First-principles data

crystal  symmetry  case  method  remark  result  experiment
rhombohedral ordered In<sub>0.5</sub>Al<sub>0.5</sub>P<sub>0.5</sub>Sb<sub>0.5</sub>  R3m, No. 160  neutral In vacancy (V<sub>In</sub>), calculated in a cell of 28 atoms  PBEsol  -  largest spin moment on one atom 0.101 μB  -
rhombohedral CrTi<sub>3</sub>Cu<sub>2</sub>S<sub>8</sub>  R-3m, No. 166  -  PBEsol  -  largest spin moment on one atom 2.594 μB; energy of mixing from CuTi2S4 and CuCr2S4 in the Fd-3m structure -0.343 meV/atom  -
(110)-oriented monoclinic Co<sub>2</sub>Fe<sub>5</sub> surface  C2/m, No. 12  11.5 Å slab  PBEsol  -  largest spin moment on one atom 2.740 μB  -
monoclinic ordered Sn<sub>0.5</sub>Ge<sub>0.5</sub>O<sub>2</sub>  P2/c, No. 13  neutral Ge vacancy (V<sub>Ge</sub>), calculated in a cell of 24 atoms  r²SCAN  doubtful  largest spin moment on one atom 0.764 μB  -
elpasolite FeNaRb<sub>2</sub>F<sub>6</sub>  -  -  PBEsol+U  -  largest spin moment on one atom 4.044 μB  -
TiVO4  Pmn21  (100) surface, 7.3 Å film  PBE  -  largest spin moment on one atom 0.542 μB  -
TaVO5  Pnma  neutral V vacancy, 28-atom cell  PBEsol  doubtful: the cell, or its vacuum, may be too small for this result  largest spin moment on one atom 0.777 μB  -
olivine LiFeAsO4  Pnma  -  WC  not the ground state  largest spin moment on one atom 3.501 μB  -
trigonal ordered Sc<sub>0.5</sub>In<sub>0.5</sub>N  P3m1, No. 156  neutral Sc vacancy (V<sub>Sc</sub>), -2% biaxial strain in the (0001) plane, 36-atom supercell  r²SCAN  -  largest spin moment on one atom 0.617 μB  -
rhombohedral PbEuS<sub>2</sub>  R-3m, No. 166  -  PBE  -  largest spin moment on one atom 6.583 μB  -
trigonal SnZrS<sub>4</sub>  P3m1, No. 156  S-site Sb (Sb<sub>S</sub>) (site 4 of 4), 1 of 16 replaced  HSE06  -  largest spin moment on one atom 0.297 μB  -
Sc9Al9SN17  P31m  -  PBEsol  -  largest spin moment on one atom 0.325 μB  -
rutile MoO2  P42/mnm  (001) surface, 7.9 Å film  PBEsol  doubtful  largest spin moment on one atom 0.000 μB  -
orthorhombic VTi<sub>2</sub>HfO<sub>8</sub>  Cmm2, No. 35  -  HSE06  -  largest spin moment on one atom 0.987 μB  -
hexagonal MnTa<sub>4</sub>S<sub>8</sub>  P6<sub>3</sub>/mmc, No. 194  -  WC  -  largest spin moment on one atom 3.877 μB  Mn0.25TaS2 (alloy): ordered moment = 4.2 μB (for Mn, 4.2 K)
InGa4As5  Cm  neutral As vacancy (site 2 of 5), 30-atom cell  r²SCAN  -  largest spin moment on one atom 0.072 μB  -
tolbachite (CuCl2)  C2/m  -  PBE+D3(BJ)  -  largest spin moment on one atom 0.497 μB  ordered moment = 0.5 μB (monoclinic layered, for Cu, 2 K, neutron powder diffraction)
HfVO4  -  (110) film, about 7 Å thick ({100} on the underlying tetragonal axes), with S for the outermost O  PBE  -  largest spin moment on one atom 1.461 μB  -
cubic Pb<sub>3</sub>EuTe<sub>4</sub>  Pm-3m, No. 221  Te-site Sb (Sb<sub>Te</sub>) (next to 6 Pb), x_Sb = 6.25%  PBE  -  largest spin moment on one atom 6.516 μB  -
orthorhombic TiZrMgO<sub>5</sub>  Amm2, No. 38  O-site N (N<sub>O</sub>) (next to 2 Mg and 2 Ti), x_N = 10%  r²SCAN  doubtful: two programs disagree under PBEsol  largest spin moment on one atom 0.548 μB  -
TlBiSe2  R-3m  neutral Bi-on-Tl antisite, under +1.2% of biaxial strain in the (0001) plane (on the ordered crystal's own axes), 28-atom cell  HSE06  -  largest spin moment on one atom 0.000 μB  -
rhombohedral RuSc<sub>2</sub>LaO<sub>6</sub>  R3, No. 146  -  r²SCAN  -  largest spin moment on one atom 0.625 μB  -
tetragonal PbSi<sub>2</sub>N<sub>4</sub>  I-42d, No. 122  Pb-site Al (Al<sub>Pb</sub>), 1 of 4 replaced  mBJ  -  largest spin moment on one atom 0.084 μB  -
alpha-quartz germania  P3<sub>1</sub>21, No. 152  O-site N (N<sub>O</sub>), 1 of 18 replaced  PBEsol  doubtful  largest spin moment on one atom 0.594 μB  -